Computed values

compound; space group; system; theory; remark; result; measured
As2SeS2; Cm; -; rev-vdW-DF2; -; volume 22.3 Å³ per atom; -
SrGaAlTe4; I222; Cs substituting for Sr, 1 in 4; PBE; -; "lattice constant a 6.759 Å; lattice constant b 8.540 Å; lattice constant c 8.571 Å; mean distance from the doped site to its 8 nearest neighbours 3.745 Å; change in volume per atom 4.475 %"; -
ordered Si0.25Ge0.75; P-4m2; -; PET-OMat-S (machine-learned potential); -; "highest zone-centre vibration of the computed cell 384.0 cm⁻¹; energy of mixing from Si and Ge in the Fd-3m structure 17.03 meV/atom"; -
PtInGa; F-43m; Ni_Pt, 1-in-8 replacement; PET-OMat-S (machine-learned potential); -; substitution energy 0.98 eV; -
Hf4Zr2C5N; Pm; -; PBEsol; -; volume 12.2 Å³ per atom; -
CdFe3O4; Fmmm; -; PET-OMat-S (machine-learned potential); not the ground state; volume 13.6 Å³ per atom; -
RuGeO4; Cmmm; -; PBEsol; -; "lattice constant a 6.284 Å; lattice constant b 6.349 Å; lattice constant c 3.008 Å; density 6.576 g/cm³; mean distance to the nearest neighbour 1.918 Å; shortest distance between two atoms 1.903 Å"; -
WMo5(100) surface; P2/m; thickness t = 8.1 Å; r2SCAN; -; work function 4.07 eV; -
CsRbSe; P4/nmm; -; PET-OMAD-S+D3(BJ) (machine-learned potential); -; energy of formation -1.12 eV per atom; -
InGa3Sb4; P-43m; -; PBE; doubtful; highest zone-centre vibration of the computed cell 168.0 cm⁻¹; -
face-centered cubic cobalt; -; -; RPBE; -; "density of states within about 0.2 eV of the Fermi level 1.192 states/eV per atom; mean Fermi velocity 3.693 10⁵ m/s; spin polarisation near the Fermi level -73.95 %; largest spin moment on one atom 1.780 μB"; Co (cubic close-packed (fcc), nanocrystalline, Fm-3m): ordered moment 1.8 μB (film, 21.6 nm, for Co, 300 K, SQUID magnetometry)
Cd3HgZn4Se8; R3m; -; PBE; -; "lattice constant a 8.424 Å; lattice constant c 20.82 Å"; -
CuSnO2; P4mm; sheet, 3 layers; PBE+D3(BJ); doubtful; cleavage energy 0.44 J/m²; -
ordered W0.5Mo0.5O3; P4mm; Ta_W, 1-in-4 replacement; PBE; -; "calculated widest gap near the Fermi level 0.533 eV; calculated gap between filled and empty levels 0.000 eV"; -
α-magnesium sulfate; -; -; PBEsol; -; mean electron mass 0.52 electron masses; -
InGaPAs; Cm; (010) surface, 10.3 Å film; PBE+D3; -; ionization potential 5.16 eV; -